{"formula": "rock salt calcium monotelluride", "sg": "Fm-3m", "xc": "OFR2", "elastic constant C33 [GPa]": 96.1, "elastic constant C44 [GPa]": 20.1, "elastic constant C66 [GPa]": 20.1}
{"formula": "wakefieldite (cerium(III) vanadate)", "xc": "MS2", "elastic constant C33 [GPa]": 262, "elastic constant C44 [GPa]": 38.8, "elastic constant C66 [GPa]": 9.3}
{"formula": "TiFe", "sg": "Pm-3m", "experiment": "C44 74.9 GPa (B2 (CsCl type), ultrasonic resonance and velocity)", "xc": "revTPSS", "elastic constant C33 [GPa]": 427, "elastic constant C44 [GPa]": 93.4, "elastic constant C66 [GPa]": 93.4}
{"formula": "1T-titanium(IV) selenide", "experiment": "C33 39 GPa, C44 14.3 GPa, C66 39 GPa (trigonal, single crystal, inelastic neutron scattering)", "xc": "r2SCAN meta-GGA", "elastic constant C33 [GPa]": 21.5, "elastic constant C44 [GPa]": 7.4, "elastic constant C66 [GPa]": 43.5}
{"formula": "TbVO4", "sg": "I41/amd", "experiment": "C66 13.1 GPa", "xc": "revTPSS", "elastic constant C33 [GPa]": 312, "elastic constant C44 [GPa]": 44.8, "elastic constant C66 [GPa]": 15.1}
{"formula": "antifluorite dimagnesium stannide", "sg": "Fm-3m", "experiment": "C44 36.6 GPa", "xc": "HSEsol", "elastic constant C33 [GPa]": 89.2, "elastic constant C44 [GPa]": 38.9, "elastic constant C66 [GPa]": 38.9}
{"formula": "cubic dimagnesium silicide", "experiment": "C44 46.4 GPa (sound velocities)", "xc": "r2SCAN0", "elastic constant C33 [GPa]": 134, "elastic constant C44 [GPa]": 52.3, "elastic constant C66 [GPa]": 52.3}
{"formula": "post-perovskite calcium iridate", "xc": "LAK", "elastic constant C33 [GPa]": 343, "elastic constant C44 [GPa]": 69.1, "elastic constant C66 [GPa]": 71.1}
{"formula": "alpha-quartz-type gallium(III) arsenate", "experiment": "C33 103.5 GPa (single crystal, Brillouin spectroscopy), C44 30.7 GPa (single crystal, Brillouin spectroscopy), C66 19.2 GPa (experiment quoted from Cambon et al.)", "xc": "MS2", "elastic constant C33 [GPa]": 99.3, "elastic constant C44 [GPa]": 26.8, "elastic constant C66 [GPa]": 18.4}
{"formula": "YCu2", "sg": "Imma", "xc": "r2SCAN meta-GGA", "elastic constant C33 [GPa]": 122, "elastic constant C44 [GPa]": 12.2, "elastic constant C66 [GPa]": 12.5}
{"formula": "dicalcium cuprate", "sg": "Immm", "xc": "BLYP", "elastic constant C33 [GPa]": 228, "elastic constant C44 [GPa]": 97.7, "elastic constant C66 [GPa]": 28.3}
{"formula": "Mn3Sn", "sg": "P6_3/mmc", "experiment": "C33 165.3 GPa (hexagonal kagome, antiferromagnetic, single crystal, 300 K, resonant ultrasound spectroscopy), C44 52 GPa (hexagonal kagome, antiferromagnetic, single crystal, 300 K, resonant ultrasound spectroscopy), C66 50.8 GPa (hexagonal kagome, antiferromagnetic, single crystal, 300 K, resonant ultrasound spectroscopy)", "xc": "r2SCAN meta-GGA", "elastic constant C33 [GPa]": 152, "elastic constant C44 [GPa]": 41.9, "elastic constant C66 [GPa]": 40.6}
{"formula": "BaV6O11", "sg": "P6_3/mmc", "xc": "r2SCAN+rVV10", "elastic constant C33 [GPa]": 302, "elastic constant C44 [GPa]": 98.9, "elastic constant C66 [GPa]": 91.1}
{"formula": "scheelite-type lead molybdenum oxide", "experiment": "C33 91.7 GPa (experiment of Coquin 1971), C44 26.4 GPa (single crystal, 293 K), C66 35.4 GPa (wulfenite, single crystal, 298 K)", "xc": "B3LYP", "elastic constant C33 [GPa]": 87.7, "elastic constant C44 [GPa]": 23.1, "elastic constant C66 [GPa]": 30.2}
{"formula": "AlO(OH)", "sg": "Pmn21", "xc": "SCAN", "elastic constant C33 [GPa]": 374, "elastic constant C44 [GPa]": 178, "elastic constant C66 [GPa]": 137}
{"formula": "antifluorite Na2S", "sg": "Fm-3m", "experiment": "C44 21.3 GPa (antifluorite)", "xc": "LAK", "elastic constant C33 [GPa]": 61.9, "elastic constant C44 [GPa]": 22.6, "elastic constant C66 [GPa]": 22.6}